Simulation summary

[HSE] rock-salt GeSe (space group Fm-3m) (remark: doubtful: the cell's symmetry or starting geometry may have kept it from a lower structure): mean atomic volume = 22.1 Å³ per atom [experiment: GeSe (Pnma): volume = 22.91 Å³/atom (diffraction)]
[SevenNet-0 (machine-learned potential)] In2Ga3As2Sb3 (space group R3m): formation energy = -0.17 eV atom⁻¹
[r²SCAN] ordered SrS₀.₂₅Se₀.₇₅ (space group Pmmm): mean atomic volume = 30.0 Å³ per atom
[GGA-PBEsol] YRhTe (space group F-43m): electron effective mass = 0.13 m₀
[MACE-MPA-0 (machine-learned potential)] Ir₂MoTi₃ (space group Cmmm), +1% biaxial strain parallel to (001), zero out-of-plane strain: frequency of the lowest Γ-point optical mode (negative values denote imaginary frequencies) = 82.22 cm-1
[GGA-PBEsol] 2H-copper(I) aluminate, -3.6% biaxial strain parallel to (112̄0), zero out-of-plane strain: static εr = 9.6 [experiment: unstrained CuAlO2 (R-3m): static permittivity = 9.3 (single crystal, in the basal plane, infrared reflectance and fringe fit)]
[TASK] magnesium selenide (space group P3m1): calculated band gap Eg = 5.04 eV [experiment: MgSe (zinc blende, F-43m): band gap = 4.05 eV (300 K)]
[r²SCAN] rhenium selenide sulfide (space group P2/m): average DOS within approximately ±0.4 eV of the Fermi level = 0.324 states/eV per atom
[HSE06+BSE] KPN₂ (space group Fd3̄m): RI at 589 nm (incl. excitons) = 2.025
[r2SCAN+D3(BJ)] Pt₃TeSe₅ (space group R3) (remark: without LO-TO splitting): highest Γ-point phonon frequency = 218 cm-1
[r²SCAN] V5Ga (space group Cmmm): mean atomic volume = 13.4 Å³ per atom
[GGA-PBEsol] AlYF₆ (space group Fm3̄m): G_Hill = 42.85 GPa, isotropic Young's modulus in the Voigt–Reuss–Hill (VRH) scheme = 112.1 GPa, elastic tensor component C11 = 247.6 GPa, elastic tensor component C12 = 22.42 GPa, elastic tensor component C44 = 19.41 GPa
[SOGGA] Mg₄Hg₂SeTe₅ (space group P3m1): formation energy = -0.54 eV atom⁻¹
[MACE-MPA-0 (machine-learned potential)] ZnTi₂Ge (space group I4/mmm): incompressibility = 132 GPa
[SCAN] CaLaGaSi (space group Amm2): average DOS within approximately ±0.2 eV of the Fermi level = 0.397 states/eV per atom, average band velocity magnitude at EF = 3.374 10⁵ m/s
[r2SCAN+rVV10] Ni₄Lu₃YSb₄ (space group P4̄3m): harmonic average of the effective mass of holes over crystal directions = 0.219 m₀, E_mix (ref. YNiSb and LuNiSb, both F4̄3m) = 2.721 meV atom⁻¹